With the study of doping limits (r2SCAN+rVV10, against HSE06's band edges), we obtain for Li3OCl in Pm-3m an n-type dopability limit below the conduction-band minimum (CBM) of 1.11 eV and a p-type doping limit above the VBM of 0.64 eV.

Calculations on Al$_{9}$Ni$_{2}$Y$_{3}$ in Immm, orthorhombic with DFT (r2SCAN) yield an incompressibility of 92 GPa.

With r2SCAN+rVV10, we obtain for K2Mg(CO3)2 in R-3m an average volume per atom of 11.7 Å³/atom.

With r2SCAN+rVV10, we obtain for the (100) rock-salt OY surface a surface energy σ of 0.99 J/m^2.

Calculations on α-CNb$_{2}$ in Pnma, orthorhombic with DFT-LDA yield a shear elastic modulus of 122 GPa and an E-modulus of 315 GPa.

With DFT (r2SCAN), we obtain for AuLaPd$_{2}$ in Pmma, orthorhombic an average volume per atom of 20.6 Å³/atom.

With hybrid DFT (HSE06), we obtain for pyroxene-type BiGaO$_{3}$ an n-type Fermi surface complexity factor N$_{v}$*K* from HSE06 of 1, a smallest principal electron effective mass (HSE06) of 0.36 m_e, a HSE06 electron effective mass along the heaviest direction of 0.43 m_e, a min[E$_{CB2}$(k) − E$_{CB1}$(k)] for k near the CBM (HSE06) of 1.45 eV, an assured Fermi surface complexity factor for electrons from HSE06 of 1 and an assured HSE06 electron DOS effective mass of 0.39 m_e.

Calculations on the (111) pyrochlore Lu$_{2}$Mn$_{2}$O$_{7}$ surface with DFT (r2SCAN) (remark: may be polar) yield a surface energy σ of 1.58 J/m^2.

Calculations on Ag$_{3}$Ca$_{4}$Zn in Pmm2, orthorhombic with r2SCAN+rVV10 yield a net spin moment of 0.00 μB/atom.

With HSEsol, we obtain for Pb7BeSn24Te32 in R3m a formation enthalpy of -0.30 eV/atom.

With DFT (r2SCAN), we obtain for Be$_{15}$S$_{16}$W in I-43m, cubic a formation enthalpy of -1.04 eV/atom.

Calculations on HoK$_{2}$O$_{8}$PW in Ibca, orthorhombic with DFT (r2SCAN) yield a crystallographic density D$_{x}$ of 4.76 g/cc and an energy relative to competing phases of -17 meV/atom.

With r2SCAN+D4, we obtain for SeSi in Cmc2$_{1}$, orthorhombic a theoretical E$_{g}$ (direct) of 0.70 eV.

Calculations on Bi$_{2}$Ge$_{2}$Se$_{5}$ in P-3m1, trigonal with the study of doping limits (r2SCAN+rVV10, against HSE06's band edges) yield an n-type dopability limit below the conduction-band minimum (CBM) of 0.48 eV, a p-type doping limit above the VBM of 0.39 eV and a larger of the n-type and p-type doping limits of 0.48 eV.

Calculations on pyrochlore O$_{7}$Tb$_{2}$Ti$_{2}$ with hybrid DFT (HSE06) yield a B (HSE06) of 209 GPa, a shear modulus calculated with the HSE06 hybrid functional of 113 GPa and a modulus of elasticity (HSE06) of 288 GPa. As measured, it has a bulk modulus of 206.3 GPa (single crystal, 300 K, resonant ultrasound spectroscopy).

With DFT (r2SCAN), we obtain for As$_{2}$BaO$_{8}$Pt in C2/m, monoclinic a smallest separation ΔE$_{min}$ to the next band for near-edge hole states of 0.84 eV, a lowest hole effective mass in any crystal direction of 1.41 m_e, an energy separation between the VBM and the opposite-spin valence band edge of 0.00 eV and a splitting between the top two valence bands at the VBM of 1.33 eV.

Calculations on thortveitite-type As$_{2}$Mg$_{2}$O$_{7}$ with r2SCAN+rVV10 yield a crystallographic density D$_{x}$ of 4.00 g/cc, an energy relative to competing phases of 7 meV/atom and a cohesive energy per atom of 4.79 eV/atom. Experimentally, it has a density of 3.982 g/cm³ (thortveitite type, directly measured density).

Calculations on Ga$_{4}$Sb$_{4}$TeZn in R3m, rhombohedral with DFT (r2SCAN) yield an average volume per atom of 28.8 Å³/atom.

Calculations on the (100) O$_{4}$SiTh surface in P2$_{1}$/c, monoclinic with DFT (r2SCAN) yield a surface energy σ of 0.90 J/m^2.

With DFT (r2SCAN), we obtain for the (110) CuMg$_{4}$ surface in I4/m, tetragonal (remark: on (110), next to Mg) an E$_{a}$(H$_{2}$(g) dissociative adsorption, r2SCAN) of 0.907 eV, an adsorption energy ΔE$_{ads}$ of H$_{2}$ dissociated into neighboring fragments, calculated with r2SCAN of -0.27 eV and an E$_{TS}$ for H$_{2}$ dissociation in r2SCAN of 0.91 eV.

With r2SCAN+rVV10, we obtain for the (01-18) surface of Ba4O3 in R-3m a surface energy σ of 0.43 J/m^2.

With the study of a defect in HSE06 (with r2SCAN's lattice and size correction), we obtain for a Nb substitutional on Si in BeP$_{4}$Si$_{2}$Zn in I-4, tetragonal an E$_{A}$ − E$_{VBM}$ of the defect (HSE06) of 1.39 eV, a HSE06 trap depth of the deepest defect level, relative to the nearest band edge of 0.63 eV and a Nb donor level below the conduction band minimum (HSE06) of 1.33 eV.

Calculations on La3Sb2P in P-3m1 (no spin) with r2SCAN+rVV10 yield a theoretical band gap E$_{g}$ of 0.00 eV.

With DFT (r2SCAN), we obtain for CoHfZn in Imma, orthorhombic a net spin moment of 0.28 μB/atom.

Calculations on the (001) Fe$_{6}$Ge$_{6}$Na surface in Immm, orthorhombic with BEEF-vdW, on RPBE's structures yield an E$_{ads}$(H) from BEEF-vdW of -0.24 eV, an E$_{ads}$(N) from BEEF-vdW of 0.26 eV and a BEEF-vdW adsorption energy of H relative to that of N of -0.50 eV.

With r2SCAN+rVV10, we obtain for AgGa$_{3}$Pm in I-4m2, tetragonal a formation enthalpy of -0.55 eV/atom.

Calculations on BRu$_{2}$ in P-3m1, trigonal with DFT (r2SCAN) yield a formation enthalpy of 0.10 eV/atom.

With DFT (r2SCAN), we obtain for the (001) N$_{5}$TiY$_{4}$ surface in I4/mmm, tetragonal a surface energy σ of 0.99 J/m^2.

With DFT (r2SCAN), we obtain for the (010) HfN$_{5}$Ti$_{5}$ surface in C2/m, monoclinic a work function φ of 2.69 eV.

Calculations on the (001) scheelite-type CaMoO$_{4}$ surface with the study of adsorption in HSE06+D4 (starting from r2SCAN's structures) yield a CO adsorption energy (HSE06+D4) of -0.37 eV.

Calculations on B$_{7}$C$_{32}$Cu$_{8}$N$_{32}$Pt in P-42m, tetragonal with hybrid DFT (HSE06) yield a theoretical band gap E$_{g}$ of 0.00 eV.

With DFT (r2SCAN), we obtain for the (100) Al$_{8}$Fe$_{4}$Sm surface in I4/mmm, tetragonal a surface energy σ of 1.60 J/m^2.